Computed values

According to DFT-PBEsol, LaZn (space group #221) (under biaxial strain of -1.5% in the (110) plane) has a density of states within about 0.2 eV of the Fermi level of 0.989 states/eV per atom, a mean Fermi velocity of 4.504 10⁵ m/s, a Drude plasma energy (mean over directions) of 5.220 eV, a resistivity times mean free path, ρλ (mean over directions) of 10.30 10⁻¹⁶ Ω m², an energy relative to the unstrained cell of 3.966 meV/atom and a mean in-plane stress, positive in tension of -1.735 GPa.

According to rSCAN, delta-TiH₂ has a density of states within about 0.2 eV of the Fermi level of 0.555 states/eV per atom and a mean Fermi velocity of 1.970 10⁵ m/s.

According to DFT-r2SCAN, VWC (space group #31) has a density of states within about 0.2 eV of the Fermi level of 0.495 states/eV per atom, a shear modulus (Hill average) of 163.6 GPa, a Young's modulus (Hill average) of 415.8 GPa, a Drude plasma energy (mean over directions) of 4.872 eV, a resistivity times mean free path, ρλ (mean over directions) of 10.17 10⁻¹⁶ Ω m² and a Poisson's ratio (Hill average) of 0.271.

According to DFT-r2SCAN, Ti₃NbN₄ (space group #123) has a density of states within about 0.2 eV of the Fermi level of 0.410 states/eV per atom.

According to DFT-PBE, TaVC₂ (space group #160) has a density of states within about 0.2 eV of the Fermi level of 0.546 states/eV per atom, a mean Fermi velocity of 3.414 10⁵ m/s, a Drude plasma energy (mean over directions) of 4.197 eV, a Drude plasma energy (in the basal plane) of 4.396 eV, a Drude plasma energy (along c) of 3.768 eV and a resistivity times mean free path, ρλ (mean over directions) of 11.15 10⁻¹⁶ Ω m².

According to DFT-r2SCAN, hexagonal close-packed Li (uniaxial ε_[0001] = +3%, ε_⊥ = 0) has a density of states within about 0.2 eV of the Fermi level of 0.452 states/eV per atom, a mean Fermi velocity of 8.613 10⁵ m/s, a Drude plasma energy (mean over directions) of 6.740 eV, a Drude plasma energy (in the basal plane) of 6.822 eV, a Drude plasma energy (along c) of 6.573 eV and a resistivity times mean free path, ρλ (mean over directions) of 10.01 10⁻¹⁶ Ω m². As measured, unstrained Li (Im-3m) has a plasma energy of 6.4 eV (Drude fit to optical data) and a plasma energy of 6.4 eV (by fitting optical data).

At the DFT-PBEsol level, B2 W₀.₅Mo₀.₅ shows a density of states within about 0.2 eV of the Fermi level of 0.517 states/eV per atom, a mean Fermi velocity of 6.415 10⁵ m/s, a shear modulus (Hill average) of 142.8 GPa, a Young's modulus (Hill average) of 370.3 GPa, an elastic constant C11 of 525.8 GPa and an elastic constant C12 of 192.6 GPa.

According to PBE+SOC, MoRu2Al (space group Fm-3m) has a density of states within about 0.2 eV of the Fermi level of 0.896 states/eV per atom and a mean Fermi velocity of 2.507 10⁵ m/s.

At the DFT-r2SCAN level, NbC2 (space group P6/mmm) shows a density of states within about 0.2 eV of the Fermi level of 0.435 states/eV per atom, a mean Fermi velocity of 8.403 10⁵ m/s, a Drude plasma energy (mean over directions) of 10.10 eV, a Drude plasma energy (in the basal plane) of 10.02 eV, a Drude plasma energy (along c) of 10.27 eV and a resistivity times mean free path, ρλ (mean over directions) of 4.468 10⁻¹⁶ Ω m².

According to WC, beta-tin Si has a density of states within about 0.2 eV of the Fermi level of 0.361 states/eV per atom and a mean Fermi velocity of 12.59 10⁵ m/s.

According to PW91, TiRhAl₂ (space group #123) has a density of states within about 0.2 eV of the Fermi level of 0.755 states/eV per atom and a mean Fermi velocity of 3.627 10⁵ m/s.

According to optB88-vdW, AlB2-type HfB₂ has a density of states within about 0.2 eV of the Fermi level of 0.101 states/eV per atom.

According to DFT-r2SCAN, CaGe (space group #63) has a density of states within about 0.2 eV of the Fermi level of 0.348 states/eV per atom, a Drude plasma energy (mean over directions) of 2.923 eV and a resistivity times mean free path, ρλ (mean over directions) of 31.50 10⁻¹⁶ Ω m².

According to DFT-PBEsol, hcp Re (space group #194) (under biaxial strain of +1.5% in the (10-10) plane) has a density of states within about 0.2 eV of the Fermi level of 0.796 states/eV per atom, a Drude plasma energy (mean over directions) of 7.624 eV, a resistivity times mean free path, ρλ (mean over directions) of 5.964 10⁻¹⁶ Ω m², an energy relative to the unstrained cell of 13.73 meV/atom and a mean in-plane stress, positive in tension of 10.17 GPa.

According to DFT-PBEsol, HfNbC2 (space group R-3m) has a density of states within about 0.2 eV of the Fermi level of 0.313 states/eV per atom, a mean Fermi velocity of 6.447 10⁵ m/s, a Drude plasma energy (mean over directions) of 5.718 eV, a Drude plasma energy (in the basal plane) of 5.625 eV, a Drude plasma energy (along c) of 5.898 eV and a resistivity times mean free path, ρλ (mean over directions) of 10.57 10⁻¹⁶ Ω m².

According to DFT-PBE, PdSb (space group P63/mmc) (on the lattice of NiSb) has a density of states within about 0.2 eV of the Fermi level of 0.390 states/eV per atom and a mean Fermi velocity of 8.036 10⁵ m/s.

At the vdW-DF-C09 level, AlNbCP (space group #156) shows a density of states within about 0.2 eV of the Fermi level of 0.350 states/eV per atom and a mean Fermi velocity of 5.345 10⁵ m/s.

According to DFT (LDA), WMoC (space group #119) has a density of states within about 0.2 eV of the Fermi level of 0.398 states/eV per atom.

At the revPBE level, Pd₂CuIn (space group #187) shows a density of states within about 0.2 eV of the Fermi level of 0.406 states/eV per atom and a mean Fermi velocity of 6.399 10⁵ m/s.

According to DFT-PBEsol, Hf₄CN₂ (space group #139) has a density of states within about 0.2 eV of the Fermi level of 0.467 states/eV per atom, a shear modulus (Hill average) of 124.4 GPa, a Young's modulus (Hill average) of 315.7 GPa, an elastic constant C11 of 427.8 GPa, an elastic constant C12 of 159.7 GPa and an elastic constant C13 of 121.6 GPa.

According to DFT-PBEsol, B11 ZrAg (space group #129) has a density of states within about 0.2 eV of the Fermi level of 0.560 states/eV per atom, a mean Fermi velocity of 4.957 10⁵ m/s, a Drude plasma energy (mean over directions) of 4.591 eV, a Drude plasma energy (in the basal plane) of 4.696 eV, a Drude plasma energy (along c) of 4.373 eV and a resistivity times mean free path, ρλ (mean over directions) of 12.75 10⁻¹⁶ Ω m².

At the DFT-PBEsol level, NiSi₂ (space group #225) (6 GPa) shows a density of states within about 0.2 eV of the Fermi level of 0.290 states/eV per atom, a mean Fermi velocity of 6.350 10⁵ m/s, a Drude plasma energy (mean over directions) of 5.381 eV and a resistivity times mean free path, ρλ (mean over directions) of 13.28 10⁻¹⁶ Ω m². When NiSi2 (Fm-3m) at ambient pressure is measured, the plasma energy is 4.6 eV.

At the DFT-r2SCAN level, face-centered tetragonal In (uniaxially strained by +2.4% along [100]) shows a density of states within about 0.2 eV of the Fermi level of 0.430 states/eV per atom, a mean Fermi velocity of 15.58 10⁵ m/s, a Drude plasma energy (mean over directions) of 10.91 eV and a resistivity times mean free path, ρλ (mean over directions) of 6.946 10⁻¹⁶ Ω m². Measurements on unstrained In (I4/mmm) find a plasma energy of 10.9 eV (unrestricted Drude plus two-Lorentz fit).

According to DFT-PBEsol, Mo has a density of states within about 0.2 eV of the Fermi level of 0.621 states/eV per atom, a mean Fermi velocity of 8.056 10⁵ m/s, a Drude plasma energy (mean over directions) of 8.841 eV and a resistivity times mean free path, ρλ (mean over directions) of 5.856 10⁻¹⁶ Ω m². In the lab, it shows a plasma energy of 7.46 eV (Drude fit by eye to infrared optical constants). In the lab, Mo (Im-3m) shows a product of resistivity and mean free path of 7.7 10⁻¹⁶ Ω m² (film, 295 K, by Fuchs' model, Fuchs-Sondheimer fit of resistivity against thickness).